Simulation summary

compound	symmetry	system	theory	remark	result	lab value
ZrNbN2	P-6m2	(11-20) face, 9.2 Å slab	GGA-PBE	-	work function 3.79 eV	-
ZrGa3	-	(100)-cut slab, about 10 Å thick, with cadmium in place of the outermost gallium	GGA-PBEsol	-	work function 4.21 eV	-
MgZn2O3	P3m1	-	HSE06@PBE	-	calculated largest eigenvalue gap in the neighborhood of the Fermi level 2.997 eV; calculated gap between the highest occupied and lowest unoccupied levels 2.997 eV	MgZn2O3 (alloy, P63mc): band gap = 3.99 eV (film, optical transmission)
Ir3Pt	Pm-3m	-	GGA-PBE	-	ρ 21.68 g/cm3; average nearest-neighbor distance ⟨dNN⟩ 2.754 Å; a-axis lattice constant 3.895 Å; Pt–neighbour distance averaged over the 12 closest atoms 2.754 Å; Ir–neighbour distance averaged over the 12 closest atoms 2.754 Å	-
Al3SbAs2	P3m1	(11-20) face, 6.3 Å slab	WC	doubtful: it includes the strain energy of another functional's geometry	surface energy σ 0.76 J/m2	-
TiPdSi2	Pmn21	(010) surface, 11.4 Å film	PET-MAD-S 1.6 (machine-learned potential)	-	surface energy σ 0.99 J/m2	-
SrMg2	P63/mmc	-	r2SCAN meta-GGA	-	DOS within ~0.4 eV of EF 0.652 states/eV per atom	-
K2La2Zr3SnO12	I4mm	-	GGA-PBE	doubtful	average electron effective mass 0.77 m₀	-
ZrCr3Al2C2	P3m1	vanadium replacing chromium (site 1 of 3), site fraction 1/12	GGA-PBEsol	-	DOS spin polarization near EF 4.51 %	-
ScInN2	P4/mmm	-	PET-OMAD-S+D3(BJ) (machine-learned potential)	-	average volume per atom 11.6 A^3/atom	-
delta′-NbN	P63/mmc	(10-10) surface, 10.3 Å film	BLYP	-	work function 2.79 eV	NbN (phase not stated): work function = 3.92 eV
alpha-Ti	P63/mmc	-	DFT-LDA	-	DOS within ~0.2 eV of EF 1.128 states/eV per atom; ⟨vF⟩ 2.662 10⁵ m/s	-
Zr2CSi	Pmc21	neutral hydrogen interstitial defect, 32-atom supercell, referenced to the pure elements	GGA-PBE	doubtful: it includes the strain energy of another functional's geometry	E_f 0.23 eV	-
antiferrodistortive SrTiO3	-	-	GGA-PBEsol	-	average electron effective mass 0.58 m₀	electron mass = 1.5 m_e (single crystal, quantum oscillations)
antifluorite Li2Se	Fm-3m	iodine replacing selenium, site fraction 1/16	HSE06 hybrid DFT	doubtful	total spin magnetic moment of the cell 0.000 μB; maximum atom-resolved spin moment 0.000 μB	-
α-PbO2-type SnO2	-	(001) face, 13.1 Å slab	GGA-PBEsol	-	ionisation energy 7.33 eV	SnO2 (rutile, P42/mnm): ionisation energy = 8.5 eV
TiMoC2	R-3m	(11-20) face, 9.1 Å slab	DFT-LDA	-	work function 4.35 eV	-
YScInN3	-	(010)-cut slab, ≈7-Å-thick layer with the outermost Y substituted by Ga, indices in the ordered crystal's lattice basis	SCAN	-	ionisation energy 4.83 eV	-
L12 PdAu3	Pm-3m	neutral Pd-on-Au antisite, 32-atom cell	GGA-PBEsol	doubtful	DOS within ~0.4 eV of EF 0.417 states/eV per atom	-
In4GaP5	R3m	(11-20) face, 8.3 Å slab	HSE06 hybrid DFT	-	ionisation energy 5.70 eV	-
GaAlP2	P3m1	carbon replacing phosphorus (next to 3 Al and 1 Ga), site fraction 1/18	DFT-LDA	doubtful: it includes the strain energy of another functional's geometry	substitutional energy 2.44 eV	-
willemite-II Si3N4	-	neutral nitrogen monovacancy, Si-rich environment, 28 atoms per supercell	GGA-PBEsol	-	E_f 3.36 eV	-
RuIr	P4/mmm	(110) surface, 11.4 Å film	r2SCAN meta-GGA	-	DOS within ~0.2 eV of EF 1.144 states/eV per atom	-
t-HfO2	-	(100) face, 8.9 Å slab	GGA-PBEsol	-	ionisation energy 5.14 eV	-
MoVS3Se	P3m1	antimony replacing selenium, site fraction 1/4	vdW-DF2	doubtful	total spin magnetic moment of the cell 2.753 μB	-
WSeS	C2/m	-	r2SCAN+D3(BJ)-ATM	-	average volume per atom 19.6 A^3/atom	-
SbNbN2Cl2	R3m	-	PBE+D3(BJ)	-	average volume per atom 17.3 A^3/atom	-
PbSi5	C2/m	-	PET-OMat-S (machine-learned potential)	-	heat of formation 0.20 eV per atom	-
Ge5C3	P-43m	-	GGA-PBE	-	Voigt–Reuss–Hill shear modulus 93.89 GPa; Young's modulus (Voigt–Reuss–Hill average) 222.2 GPa; maximum phonon frequency at Γ (simulation cell) 580.8 1/cm; mixing energy relative to C and Ge in the Fd-3m structure 626.6 meV/atom; Poisson's ratio (Voigt–Reuss–Hill average) 0.183; theoretical Vickers hardness (Hv, empirical model) 14.18 GPa	-
α-MoCl3	-	sulfur replacing chlorine (site 1 of 2), site fraction 1/24	rVV10	-	total spin magnetic moment of the cell 1 μB; maximum atom-resolved spin moment 1.253 μB	-
Cs2AuCuO2	C2/m	-	r2SCANh	-	calculated Eg^dir 2.083 eV	-
YSc3AlN5	R3m	oxygen replacing nitrogen (site 1 of 5), site fraction 1/15	r2SCAN+D3(BJ)	doubtful	substitutional energy -3.06 eV	-